{"formula": "cubic CoZrF6", "sg": "Fm-3m", "xc": "HSE03", "largest local spin magnetic moment μ_spin [Bohr magnetons]": 2.682}
{"formula": "bismuth nickelate", "sg": "R3c, no. 161", "case": "(11-20)-plane biaxial strain: +3%", "xc": "DFT-PBE", "largest local spin magnetic moment μ_spin [Bohr magnetons]": 0.650, "strain energy per atom [meV atom⁻¹]": 10.13, "mean biaxial stress (tension positive) [GPa]": 4.632, "expt.": "unstrained BiNiO3 (P-1): ordered moment = 1.76 μB (for Ni, 5 K, neutron powder diffraction)"}
{"formula": "RbCr2F7", "sg": "P2/m, no. 10", "xc": "PBE+U", "largest local spin magnetic moment μ_spin [Bohr magnetons]": 2.900}
{"formula": "Cs5RbFe2O5", "sg": "Cm", "xc": "PBE+U", "largest local spin magnetic moment μ_spin [Bohr magnetons]": 3.660}
{"formula": "MgFeClBr3", "case": "two-dimensional crystal, uniaxially strained in-plane by +4%, normal to a shortest lattice vector", "xc": "HSEsol", "largest local spin magnetic moment μ_spin [Bohr magnetons]": 3.621}
{"formula": "FeCoF4", "sg": "Cmmm, no. 65", "case": "uniaxial [010] strain of -0.8%", "xc": "vdW-DF-C09", "largest local spin magnetic moment μ_spin [Bohr magnetons]": 3.729}
{"formula": "Y3Fe2Ga9", "sg": "C2/m, no. 12", "xc": "DFT-PBE", "largest local spin magnetic moment μ_spin [Bohr magnetons]": 1.730}
{"formula": "NbCo2P", "sg": "I4_1/amd, no. 141", "xc": "DFT-PBE", "largest local spin magnetic moment μ_spin [Bohr magnetons]": 1.040}
{"formula": "FeCo2WO6", "sg": "P1", "xc": "PBE+U", "largest local spin magnetic moment μ_spin [Bohr magnetons]": 4.290}
{"formula": "BaCaMn2O6", "sg": "P4/mmm", "xc": "DFT-PBE", "remark": "not the ground state", "largest local spin magnetic moment μ_spin [Bohr magnetons]": 2.437}
{"formula": "TiBiSc2O6", "sg": "R3", "xc": "revPBE", "largest local spin magnetic moment μ_spin [Bohr magnetons]": 0.189}
{"formula": "VMnFe4", "sg": "P-6m2, no. 187", "case": "(0001)-plane biaxial strain: +3%", "xc": "rev-vdW-DF2", "remark": "doubtful", "largest local spin magnetic moment μ_spin [Bohr magnetons]": 3.015}
{"formula": "KMgVF6", "sg": "Imma", "xc": "DFT-r2SCAN", "largest local spin magnetic moment μ_spin [Bohr magnetons]": 1.860}
{"formula": "Ta3Fe2Ge", "sg": "Fd-3m, no. 227", "xc": "DFT-PBE", "largest local spin magnetic moment μ_spin [Bohr magnetons]": 0.560}
{"formula": "Co5PdO8", "sg": "R-3m", "xc": "DFT-r2SCAN", "largest local spin magnetic moment μ_spin [Bohr magnetons]": 2.640}
{"formula": "LiTlCr4O9", "sg": "C2/m, no. 12", "xc": "PBE+U", "largest local spin magnetic moment μ_spin [Bohr magnetons]": 2.840}